Computed values

[r2SCAN+D3(BJ)-ATM] Ac4N2O2BrCl (Cm) (remark: doubtful: it includes the strain energy of another functional's geometry): energy of mixing from Ac2NOCl and Ac2NOBr in the P3m1 structure = 3.962 meV/atom
[GGA-PBEsol] HfNbSnC (P-3m1): elastic constant C33 = 279.7 GPa, elastic constant C44 = 115.3 GPa, Poisson's ratio (Hill average) = 0.250, longitudinal speed of sound in a polycrystal = 5.337 km/s, transverse speed of sound in a polycrystal = 3.082 km/s, elastic Debye temperature = 402.3 K
[B1WC] elpasolite Cs2AgInCl6: volume = 28.0 Å³ per atom; vs measured: volume 28.68 Å³/atom (213 K, diffraction)
[HSE] Ca2CdZnSe4 (R3m): formation energy = -1.30 eV per atom
[N12-SX] AgAuZnGeSe4 (I-4): volume = 24.8 Å³ per atom
[GGA-PBEsol] Co2CuAl (Fmmm) (remark: doubtful: it relaxed to a cell whose proportions differ from the given one's by over 8%): calculated band gap = 0.00 eV
[TPSS] orthorhombic CaH2: formation energy = -0.66 eV per atom; vs measured: formation enthalpy -188.7 kJ/mol (orthorhombic, 298 K)
[DFT-LDA] Ga2SSe2 (Cm): formation energy = -0.66 eV per atom
[r²SCAN] MnFe2Pt (I4/mmm) (remark: not the ground state): density of states within about 0.2 eV of the Fermi level = 0.704 states/eV per atom, mean Fermi velocity = 4.095 10⁵ m/s, spin polarisation near the Fermi level = -51.21 %, elastic constant C11 = 161.3 GPa, elastic constant C12 = 199.0 GPa, elastic constant C13 = 120.9 GPa
[DFT-LDA] LaAu4Ag2 (I4/mmm): formation energy = -0.43 eV per atom
[PBE0] LiHSe (Ama2): calculated band gap = 4.47 eV
[GGA-PBEsol] Ti3Si5C8 (P3m1): lowest optical phonon at the zone centre (negative if imaginary) = 50.03 cm⁻¹
[rSCAN] Cs2SiH6 (Fm-3m): hole mass (harmonic mean over directions) = 1.843 m_e
[GGA-PBEsol] Ru2N (Pnnm): volume = 11.2 Å³ per atom
[PET-MAD-S 1.6 (machine-learned potential)] In6AlAs6Sb (R3m), at 4 GPa: volume = 26.7 Å³ per atom
[GGA-PBEsol] SrCaF4 (P4/mmm): mean lattice thermal conductivity at 300 K = 4.722 W/(m K), lattice thermal conductivity across the c axis at 300 K = 5.168 W/(m K), lattice thermal conductivity along the c axis at 300 K = 3.829 W/(m K), mean lattice thermal conductivity at 300 K with a single isotope of each element = 4.729 W/(m K); vs measured: SrCaF4 (alloy, Fm-3m): thermal conductivity 3.38 W/(m K) (295 K)
[r²SCAN] Sc2PdAg (Fm-3m): volume = 18.9 Å³ per atom
[r2SCAN+D3(BJ)-ATM] AgGaSTe (I212121): volume = 25.3 Å³ per atom
[r²SCAN] Be2Mg2SeTe3 (R3m): hole mass (harmonic mean over directions) = 0.468 m_e
[r2SCAN+D3(BJ)] Bi2SnSe5 (P1): volume = 33.4 Å³ per atom
[EAM (force field)] WCu2 (P6/mmm): volume = 13.7 Å³ per atom
[HSE] Mn3ZnS2Te2 (Pm), [001], [010] shear strain component = +2.4% (remark: doubtful: the differences between the cells may be largely numerical noise or rounding): highest zone-centre vibration of the computed cell = 315.3 cm⁻¹
[HSE] AgAlS2 (P3m1), (10-10) in-plane biaxial strain of +0.5% (remark: without LO-TO splitting): highest zone-center phonon = 446 cm⁻¹
[MACE-MPA-0 (machine-learned potential)] BaOsAsO6 (P312) (remark: not the ground state): bulk modulus = 86 GPa